Simulation summary

Pt substituting for Rh (site 1 of 2) in Ti6Rh7Al16 (Fm-3m) (1 in 7) was studied in BEEF-vdW, where its substitution energy E_sub equals -0.32 eV.
The (001) surface plane of tetragonal Rb4KI5 (I4/mmm) (18.1 Å thick film) was studied in r2SCAN+SOC (remark: doubtful: it includes the strain energy of another functional's geometry), where its surface formation energy equals 0.10 J m-2.
Within r2SCAN+D3(BJ)-ATM, a neutral Se antisite on the Sb site (site 2 of 4) in triclinic Bi2Sb4Se4Te5 (P1) (30 atoms per supercell, pure elements as reference) (remark: doubtful: it includes the strain energy of another functional's geometry) is found to have a formation energy E_f of 1.22 eV.
Within optB86b-vdW, the (110) surface plane of tetragonal Y3Ru2Zn (P4/mmm) (9.6 Å thick film) (remark: doubtful) is found to have a DOS near E_F (about ±0.2 eV) of 0.817 states/eV per atom.
As substituting for O in orthorhombic HgO (site fraction 1/16) was studied in HSE06+D3(BJ), where its calculated largest spacing between adjacent energy levels near the Fermi level equals 1.167 eV, its calculated energy gap between occupied and unoccupied states equals 1.167 eV, its total spin moment m_s of the cell equals 1 μ_B and its largest on-site spin moment equals 0.342 μ_B. Experiment gives undoped HgO (Pnma) a band gap of 1.9 eV (powder).
Within DD-RSH-CAM, Sn substituting for P in montebrasite (LiHAlPO5) (site fraction 1/4) is found to have a calculated energy gap between occupied and unoccupied states of 6.564 eV, a total spin moment m_s of the cell of 1 μ_B and a largest on-site spin moment of 0.844 μ_B.
Within HSE, the (110) surface of LiGaO2 (I-42d) (9.5 Å film) is found to have an electron affinity of 2.92 eV.
A two-dimensional structure of monoclinic Hf2Pt2S3Se5 (Cm) (2L) was studied in optB88-vdW (remark: doubtful), where its VBM depth below vacuum equals 5.53 eV.